Computed values

Formula	Symmetry	Method	Result	lab value
LiBeSb	No. 216	r²SCAN	shear modulus 54.6 GPa; Young's modulus 125 GPa	-
Ca5Si2N6	No. 12	HSE06	calculated least direct gap 3.79 eV	-
NiIrO4	No. 109	r2SCAN+U	net moment 0.17 μB per atom	-
Hf2Ti2Nb2Mo3	No. 139	PBE	shear modulus 40 GPa; Young's modulus 111 GPa	-
Be3B2O6	No. 5	HSE06	calculated band gap 8.09 eV	-
ordered In0.75Ga0.25P	No. 31	r²SCAN	calculated band gap 1.31 eV	In0.75Ga0.25P (P63mc): band gap = 1.6 eV (nanostructure, 10 K, photoluminescence assigned to band-to-band emission)
RbSrBr3	No. 62	HSE06	calculated least direct gap 5.73 eV	-
AgPaSe3	No. 63	mBJ	calculated excess of the least direct gap over the band gap in mBJ 0.08 eV	-
AgInS2	No. 156	r2SCAN+rVV10	density 5.58 g/cm³; energy above competing phases 7 meV/atom; cohesive energy 3.54 eV/atom	AgInS2 (chalcopyrite, I-42d): density = 5 g/cm³ (X-ray)
LaMnPN	No. 129	r²SCAN	volume 15.0 Å³ per atom	-
Cs3SrAlSn3	No. 36	r²SCAN	volume 46.0 Å³ per atom	-
cubic Rb3Sb	-	HSE06	calculated band gap 1.22 eV	band gap = 1.0 eV (β)
VO2F	No. 31	r2SCAN+U+rVV10	energy of formation -2.42 eV per atom	-
Co2B	No. 180	r²SCAN	energy of formation -0.18 eV per atom	-
Pb2ZnWO6	Pmn21	HSE06	calculated least direct gap 3.76 eV	-
Ba3SiO3	Cmce	r²SCAN	electronic permittivity by r2SCAN 7.09	-
CsSrRu4As4	No. 123	PBEsol	net moment 0.00 μB per atom	-
Cs2Pt3Te2O12	No. 12	r²SCAN	energy of formation -1.02 eV per atom	-
RbPtAs	No. 14	r²SCAN	density 7.01 g/cm³; energy above competing phases -76 meV/atom; cohesive energy 3.73 eV/atom; states at Fermi level 0.21 per eV per atom	-
AgAu(CN)2	No. 71	HSE06	calculated least direct gap 2.46 eV	-
Mg2I2O9	No. 1	r²SCAN	energy of formation -0.99 eV per atom	-
Lu2PtSi	No. 38	r²SCAN	density 11.49 g/cm³; energy above competing phases 2 meV/atom; cohesive energy 5.86 eV/atom; states at Fermi level 0.57 per eV per atom	-
MnCrCl4	No. 43	r²SCAN	net moment 0.17 μB per atom	-
PtSbAs	No. 198	r²SCAN	shear modulus 82 GPa; Young's modulus 204 GPa	-